DFT results

Q: What does DFT (PBEsol) give for MgZnSi₂O₆ in R3 (uniaxial [112̄0] strain of -3.6%, laterally clamped) (remark: doubtful)?
A: The hole conductivity effective mass (directional harmonic mean) is 2.038 m0.

Task: estimate the PET-OMAD-S (machine-learned potential) result for GaB₄N₃P₂ in R3m.
Answer: formation energy -0.4 eV per atom

Task: estimate the rigid-ion Morse (force field) result for CaZnSn₂O₆ in R3.
Answer: bulk modulus B0 130 GPa

Task: estimate the PW91 result for B2 PtHf.
Answer: DOS near EF (about ±0.4 eV) 0.846 states/eV per atom

Task: estimate the HSE06@PBE result for Sn₄S₅Se₃ in P3m1 (+2.4% equibiaxial strain in (0001)).
Answer: calculated smallest direct gap 1.513 eV
In experiments on unstrained SnS1.25Se0.75 (alloy, P-3m1), the optical gap is 1.71 eV (300 K, piezoreflectance).

Task: estimate the AM05 result for Ca₂AuN in Fm3̄m (at a pressure of 10 GPa) (remark: doubtful: the gap is so narrow that the bands may be inverted).
Answer: hole conductivity effective mass (directional harmonic mean) 0.218 m0

Task: estimate the DFT (PBE) result for Ge₅Si₉ in R3m (+1.5% uniaxial strain parallel to [0001]).
Answer: me* 0.27 m0

Q: What does GFN1-xTB (tight binding) give for GaAlP₂ in R3m (-3.6% equibiaxial strain in (0001))?
A: The E_strained − E_unstrained is 29.50 meV atom⁻¹ and the mean biaxial stress (tension positive) is -6.394 GPa.

Task: estimate the DFT (PBE) result for SeMoO₆ in P4/mmm.
Answer: formation energy -0.8 eV per atom

Q: What does optB88-vdW give for AgNi₂Al in F4̄3m (at a pressure of 6 GPa)?
A: The volume per atom is 13 Å³ per atom.

Task: estimate the SevenNet-l3i5 (machine-learned potential) result for ZnCdW₂O₈ in P2 (+1.6% uniaxial strain parallel to [100]).
Answer: E_strained − E_unstrained 1.123 meV atom⁻¹ and axial stress under uniaxial loading (tensile positive) 1.821 GPa

Task: estimate the r2SCAN meta-GGA result for SiSn in Cm.
Answer: minimum pair distance r_min around Sn sites 2.594 angstrom

Q: What does PBEsol0 give for ScAlGa₂O₆ in Cm?
A: The calculated smallest direct gap is 5.536 eV.

Task: estimate the r2SCAN meta-GGA result for delafossite-type CuTaN₂ (-1.6% equibiaxial strain in (101̄0)).
Answer: volume per atom 12 Å³ per atom
When unstrained CuTaN2 (R-3m) is measured, the volume is 12.38 Å³/atom (293 K, diffraction).

Task: estimate the revPBE result for FeCo₂CSn in P4/mmm (remark: doubtful: it includes the strain energy of another functional's geometry).
Answer: formation energy 0.1 eV per atom

Q: What does r2SCAN meta-GGA give for Ta₃VC₂N₂ in P3m1?
A: The DOS near EF (about ±0.2 eV) is 0.562 states/eV per atom.

Q: What does HSE06 hybrid DFT give for Ti3CrN4 in Pm-3m?
A: The calculated bandgap is 0.0 eV.

Q: What does DFT (PBEsol) give for a sheet of Bi2Te2Se?
A: The a-axis length is 4.262 angstrom, the mean distance to the closest neighbouring atom is 3.037 angstrom, the out-of-plane distance between the outermost atoms is 7.207 angstrom, the shortest Bi–X distance (X in the first shell) is 3.028 angstrom and the distance from bismuth to the furthest atom in its first coordination sphere is 3.072 angstrom.

Q: What does PBE+D3(BJ) give for HfSnS₂Se₂ in Pm (-1% uniaxial strain parallel to [001])?
A: The a-axis length is 6.003 angstrom, the length of lattice vector b is 3.675 angstrom, the c lattice constant is 6.476 angstrom, the volumetric mass density is 6.036 g/cm³, the mean distance to the closest neighbouring atom is 2.578 angstrom and the shortest Hf–X distance (X in the first shell) is 2.499 angstrom.

Task: estimate the RPBE result for CSi₉ in R3m.
Answer: DOS near EF (about ±0.2 eV) 0.038 states/eV per atom

Q: What does GFN1-xTB (tight binding) give for MoNbS3Se in Pm (remark: without LO-TO splitting)?
A: The highest Γ-point phonon frequency is 367 cm-1.

Task: estimate the DFT (PBEsol) result for SnPb₄Ge₅ in Imm2.
Answer: formation energy 0.2 eV per atom

Task: estimate the PBE+D3 result for Ga5AlP6 in Cm (-1% uniaxial strain along [010]).
Answer: calculated bandgap 1.6 eV

Q: What does DFT (PBE) give for InGaB₂N₄ in P4̄2m (remark: without LO-TO splitting)?
A: The highest Γ-point phonon frequency is 883 cm-1.